Calculated properties

PBE gives SrMnCO₂ [Pmmm, orthorhombic] (+1% [100] uniaxial strain) a density of states within about 0.4 eV of the Fermi level of 0.323 states/eV per atom and a largest spin moment on one atom of 1.826 μB.

PBE0 predicts that Li2Al2SiGe3O12 [P1] has a theoretical band gap of 6.2 eV.

MACE-MPA-0 (machine-learned potential) predicts that KFe₂As₂ [I4/mmm, tetragonal] (-1.5% [110] uniaxial strain) has a volume of 20 Å³ per atom.

PW91 gives IrO₂ [Pa3̄, cubic] (+2% isotropic strain within the (111) plane) (remark: without LO-TO splitting) a highest zone-center phonon of 668 cm⁻¹. Experimentally, unstrained IrO2 (rutile, P42/mnm) has a highest zone-centre phonon of 752 cm⁻¹ (Raman scattering).

PBEsol predicts that Fe7Pt8Co [Cmmm] has a theoretical band gap of 0.0 eV.

PET-MAD-S 1.6 (machine-learned potential) predicts that SrHfRu₄Si₄ [C2/m, monoclinic] (-1.6% isotropic strain within the (010) plane) has an energy relative to the unstrained cell of 6.974 meV/atom and a mean in-plane stress, positive in tension of -4.237 GPa.

PBEsol predicts that Ru₃Rh [Pm3̄m, cubic] (+3% isotropic strain within the (110) plane) has a volume of 14 Å³ per atom.

PET-MAD-S 1.6+D3(BJ) (machine-learned potential) predicts that InGa₃Al₂P₆ [R3, rhombohedral] (-1% [11̄00] uniaxial strain) has a volume of 21 Å³ per atom.